Computed values

| formula | space group | case | theory | remark | volume [Å³ per atom] | measured |
|---|---|---|---|---|---|---|
| ordered PbZr₀.₅Ti₀.₅O₃ | I4mm | -2.4% biaxial strain parallel to (001) | DFT (PBEsol) | - | 13.4 | - |
| SbB₇P₈ | Pmm2 | - | GFN1-xTB (tight binding) | - | 16.7 | - |
| Pt3Fe | C2/m | - | EAM (force field) | not the ground state | 13.9 | Pt3Fe (Pm-3m): volume = 14.42 Å³/atom (diffraction) |
| rock-salt AgF | Fm-3m | - | DFT (PBEsol) | - | 14.6 | volume = 14.89 Å³/atom (diffraction) |
| Nb6RhPt | P4/mmm | - | PET-MAD-S 1.6 (machine-learned potential) | - | 17.3 | - |
| GeBiInSe₄ | I4̄m2 | - | DFT (PBE) | - | 27.1 | - |
| wurtzite magnesium sulphide | - | - | PET-OMAD-S (machine-learned potential) | - | 22.5 | MgS (Fm-3m): volume = 17.61 Å³/atom (diffraction) |
| Ag | Im-3m | - | DFT-LDA | - | 16.3 | Ag (Fm-3m): volume = 17.05 Å³/atom (293 K, diffraction) |
| TiTaO4 | Cmmm | - | r2SCAN meta-GGA | - | 11.2 | - |
| ordered Si₀.₅Sn₀.₅ | Cm | uniaxially strained by +1.5% along [010] | DFT (PBE) | - | 27.7 | - |
| ordered Hf₀.₂₅Ti₀.₇₅N | Cmmm | +2% biaxial strain parallel to (100) | PET-OMat-S (machine-learned potential) | - | 10.5 | - |
| WSb₂ | Fdd2 | - | SevenNet-0 (machine-learned potential) | - | 22.7 | - |
| MnV2O6 | C2/m | at 12 GPa | MACE-MPA-0 (machine-learned potential) | - | 10.7 | - |
| ordered In₀.₂₅Ga₀.₇₅N | Cm | +3% biaxial strain parallel to (100) | GFN1-xTB (tight binding) | - | 14.5 | - |
| B2 TiPt | - | - | SevenNet-l3i5 (machine-learned potential) | - | 16.1 | volume = 16.26 Å³/atom (diffraction) |
| GaAl3P2As2 | Pm | +1% biaxial strain in the (001) plane | DFT (PBE) | - | 22.5 | - |